First-principles data

Within DFT-LDA, the Sb_P defect in MoP (molybdenum monophosphide) in P3m1, #156 (1 in 18) is found to have a lattice parameter a of 3.213 Å, a unit cell dimension c of 3.177 Å, an average distance from the impurity site to the 6 nearest atoms of 2.574 Å and a volume change per atom of 2.046 %. a hcp metallic silver(112̄0) slab in P6₃/mmc, #194 (4.4 Å film) was studied in PET-OMat-S (machine-learned potential), where its specific surface energy equals 0.85 J/m². In experiments on Ag (Fm-3m), the mean surface energy is 1.14 J/m² (crystal-vapour). Within DFT (PBEsol), Zr4Ru2N in Fd-3m is found to have an E_form of -0.90 eV per atom. Within DFT (PBE), the (010) surface plane of sinoite (disilicon dinitride oxide) (8.3 Å film) is found to have an ionization potential (IP) of 6.55 eV. Within DFT (PBEsol), the O_S defect in FeIn₂S₄ (iron diindium tetrasulfide) in I4₁/amd, #141 (1 in 16) is found to have a near-Fermi-level density of states (DOS, window half-width ≈ 0.4 eV) of 0.383 states/eV per atom, a spin polarization near the Fermi level of -90.76 %, a net spin magnetic moment per cell of 16 μ_B and a maximum site-projected spin moment of 3.077 μ_B. an ordered Na₂S₀.₅Se₀.₅(101) slab in P4/mmm, #123 (3.8 Å film) was studied in r2SCAN meta-GGA, where its specific surface energy equals 0.29 J/m². The Mo_V defect in Be₂TaVB₂ in P6̄m2, #187 (1 in 4) was studied in DFT (PBEsol), where its lattice parameter a equals 3.208 Å, its unit cell dimension c equals 6.202 Å, its average distance from the impurity site to the 12 nearest atoms equals 2.378 Å and its volume change per atom equals 1.100 %. ordered WS₁.₅Se₀.₅ in P3̄m1, #164 was studied in r2SCAN meta-GGA, where its computed largest energy gap near the Fermi level equals 0.944 eV and its computed E_LUMO − E_HOMO equals 0.944 eV. Within DFT (PBEsol), the Mn_Ni defect in Ni (nickel) (3.7% Mn) is found to have a near-Fermi-level density of states (DOS, window half-width ≈ 0.4 eV) of 1.405 states/eV per atom, a spin polarization near the Fermi level of -61.58 %, a net spin magnetic moment per cell of 20.15 μ_B and a maximum site-projected spin moment of 2.926 μ_B. Within r2SCAN meta-GGA, PtPdGe₂ in Pmn2₁, #31 is found to have an E_form of -0.46 eV per atom. Within RPBE+D3, the neutral Hᵢ defect in SnSTe in P3m1, #156 (24-atom cell) is found to have a near-Fermi-level density of states (DOS, window half-width ≈ 0.4 eV) of 0.424 states/eV per atom. The neutral Liᵢ defect in NaLiNb₂O₆ in R3, #146 (40-atom cell, from the pure elements) was studied in DFT (PBE), where its formation enthalpy equals -0.51 eV. HfSn2N4 in P21/m was studied in PET-OMat-S (machine-learned potential), where its E_form equals -0.36 eV per atom. A nanosheet of α-tin(II) oxide in P4/nmm, #129 (4 layers) was studied in PBEsol+D3, where its conduction band minimum below the vacuum level equals 3.93 eV. Experiment gives SnO (P4/nmm) an electron affinity of 3.8 eV (printed film about 4 nm thick, UPS). Within rev-vdW-DF2, SnTe in R-3m is found to have a lattice parameter a of 4.350 Å, a unit cell dimension c of 24.64 Å, a ρ of 6.080 g cm⁻³, a mean NN distance of 2.965 Å and an average layer-to-layer distance of 8.212 Å. Experiment gives SnTe (cubic, Fm-3m) a density of 6.45 g/cm³. a ScAlPAs(100) slab in Pmn2₁, #31 (6.1 Å film) was studied in DFT (PBE), where its conduction band minimum below the vacuum level equals 3.85 eV. A nanosheet of NbSeSBr₂ in P1̄, #2 (1 layer) was studied in PBE+D3(BJ), where its E_form equals -0.90 eV per atom. Within PBE+SOC, a fcc elemental ruthenium(001) slab (3.7 Å film) (remark: doubtful) is found to have a near-Fermi-level density of states (DOS, window half-width ≈ 0.2 eV) of 1.758 states/eV per atom. an ε-Cu₃Sn(100) slab in Pmmn, #59 (8.4 Å film) was studied in DFT-LDA, where its specific surface energy equals 1.19 J/m². Ag₄WO₄ in I4/mmm, #139 was studied in DFT-LDA, where its lowest optical phonon frequency at Γ (imaginary shown as negative) equals -152.6 cm^-1. Within DFT-LDA, Mg₂ZnHgSTe₃ in Pmm2, #25 is found to have a bulk elastic modulus of 48 GPa. ordered Na₀.₇₅Li₀.₂₅Cl in P4̄3m, #215 was studied in PET-OMat-S (machine-learned potential), where its atomic volume equals 27.8 Å^3/atom. CuP₂ (copper diphosphide) in P2₁/c, #14 was studied in PET-OMAD-S (machine-learned potential), where its E_form equals -0.15 eV per atom. In experiments on it, the formation enthalpy is -121 kJ/mol (298.15 K). Within DFT (PBE), an AlBP₂(100) slab in C2/m, #12 (5.9 Å film) is found to have a specific surface energy of 0.61 J/m². ordered Hf₀.₅Ti₀.₅Si in Pmc2₁, #26 was studied in DFT (PBEsol), where its atomic volume equals 15.8 Å^3/atom. Within r2SCAN meta-GGA, the neutral V_La defect in La₂BiO₂ in I4/mmm, #139 (25-atom cell) is found to have a near-Fermi-level density of states (DOS, window half-width ≈ 0.4 eV) of 0.216 states/eV per atom. Within DFT (PBE), a Lu₂PBi(112̄0) slab in R3̄m, #166 (4.0 Å film) (remark: doubtful: it includes the strain energy of another functional's geometry) is found to have a specific surface energy of 0.83 J/m². Within HSE06@PBE, the N_O defect (site 3 of 3) in HfSn₃O₈ in C2/m, #12 (12.5% N) is found to have a computed largest energy gap near the Fermi level of 2.869 eV, a computed E_LUMO − E_HOMO of 2.869 eV, a net spin magnetic moment per cell of 1 μ_B and a maximum site-projected spin moment of 0.314 μ_B. Within DFT (PBE), a L10-ordered MnGa(101) slab (8.7 Å film) is found to have a mean NN distance of 2.635 Å, a film thickness (nucleus to nucleus) of 6.963 Å and a shortest nearest-neighbor distance of 2.631 Å. an ordered Cd₀.₅Zn₀.₅S(112̄0) slab in P3m1, #156 (7.9 Å film) was studied in HSE06@PBE, where its ionization potential (IP) equals 6.87 eV. Within DFT (PBE), NiFe in Cmmm, #65 is found to have an atomic volume of 11.3 Å^3/atom. In experiments on NiFe (P4/mmm), the volume is 11.49 Å³/atom (diffraction). The P_Te defect (site 2 of 4) in a sheet of ordered W₀.₅Mo₀.₅Te₂ (6.25% P) was studied in DFT (PBEsol) (remark: doubtful), where its work function φ equals 4.54 eV.